First-principles data

- laitakarite (Bi$_{4}$Se$_{3}$) in R$\bar{3}$m, rhombohedral: r²SCAN volume 31.7 Å³ per atom [experiment: volume = 30.08 Å³/atom (diffraction)]
- Y$_{2}$GaSbO$_{7}$ in Imma, orthorhombic: DD-r2SCANH with spin-orbit coupling calculated band gap 5.49 eV